Computed values

| formula | space group | system | method | result | lab value |
|---|---|---|---|---|---|
| Fe2CoSe4 | Pban, no. 50 | - | r²SCAN | mean atomic volume 24 Å3/atom | - |
| Ga4SiSe4 | I-4, no. 82 | - | GGA-PBE | density 4.56 g/cm3; formation energy ΔE_cp relative to the most competing phases 44 meV/atom; cohesive energy 3.32 eV per atom | - |
| Ni2USi3 | I4/mmm, no. 139 | - | r²SCAN | site magnetic moment (max.) 1.97 Bohr magnetons; magnetization 0.00 T; modulus of the electron spin polarization P(E_F) 0.0 %; E(lowest non-FM order) − E(FM) -63 meV per magnetic atom | - |
| tridymite-type aluminium orthophosphate | P63mc, no. 186 | - | r²SCAN | calculated direct gap E_g^dir 6.05 eV | - |
| Co2ErB2 | I4/mmm, no. 139 | - | GGA-PBE | compression modulus 146 GPa | - |
| vanadium(III) oxide bromide | I4/m, no. 87 | - | GGA-PBE | calculated band gap E_g 0.0 eV | - |
| NaKRb2S4 | P-6m2, no. 187 | - | r²SCAN+rVV10 | mean atomic volume 30 Å3/atom | - |
| lithium aluminum diselenide | Pna21, no. 33 | - | r²SCAN+rVV10 | net spin moment 0.0 Bohr magnetons per atom | - |
| calcium metaborate | C2/c, no. 15 | - | PBEsol, at 300 K with vibrations | PBEsol volume at room temperature including vibrational effects 11.09 Å3/atom | CaB2O4 (Pccn): volume 10.35 Å³/atom (diffraction) |
| K3SrTlSn3 | Cc | - | r²SCAN | net spin moment 0.0 Bohr magnetons per atom | - |
| RbSmC2O6 | C2/c, no. 15 | - | r²SCAN+rVV10 | density 4.28 g/cm3; formation energy ΔE_cp relative to the most competing phases -42 meV/atom | - |
| K2PtCl6-type cesium hexachlorotechnetate(IV) | - | - | r²SCAN+rVV10 | site magnetic moment (max.) 2.07 Bohr magnetons; magnetization 0.00 T; E(lowest non-FM order) − E(FM) -5 meV per magnetic atom | - |
| GaMnCrC | P63mc, no. 186 | - | r²SCAN | mean atomic volume 12 Å3/atom | - |
| SnSrP | P4/nmm, no. 129 | - | r²SCAN | net spin moment 0.0 Bohr magnetons per atom | - |
| PtTc2 | P-62m, no. 189 | - | GGA-PBE | calculated band gap E_g 0.0 eV | - |
| AuFrO2 | Cmcm, no. 63 | - | r²SCAN | mean atomic volume 26 Å3/atom | - |
| BiRbS2 | R-3m, no. 166 | - | G₀W₀@r²SCAN (with r²SCAN's spin-orbit coupling added) | calculated lowest direct energy gap at the G0W0 level including spin–orbit interaction 2.09 eV; calculated direct QP gap minus fundamental QP gap (G_0W_0, SOC included) 0.36 eV | - |
| TiCoSr2O6 | Fm-3m, no. 225 | - | r²SCAN+U | heat of formation -2.7 eV per atom | - |
| CsCl-type RhY | - | - | r²SCAN | net spin moment 0.0 Bohr magnetons per atom | - |
| Fe3Mn2F15 | C2, no. 5 | - | r²SCAN+U | E(lowest non-FM order) − E(FM) -79 meV per magnetic atom | - |
| BaP7 | P-1, no. 2 | - | r²SCAN+rVV10 | mean atomic volume 27 Å3/atom | - |
| Ir3Ba2B2 | R-3m, no. 166 | spin-paired calculation | r²SCAN | density 11.46 g/cm3; cohesive energy 5.76 eV per atom; density of states at the Fermi energy 0.47 per eV per atom | - |
| TlK | R3m, no. 160 | - | r²SCAN | site magnetic moment (max.) 0.04 Bohr magnetons; magnetization 0.02 T; modulus of the electron spin polarization P(E_F) 26 %; E(lowest non-FM order) − E(FM) 7 meV per magnetic atom | - |
| Cu2N2ICl | Pmn21 | - | DD-r²SCANH with spin-orbit coupling | energy by which the lowest direct gap exceeds the band gap with the DD-r2SCANH functional 0.06 eV | - |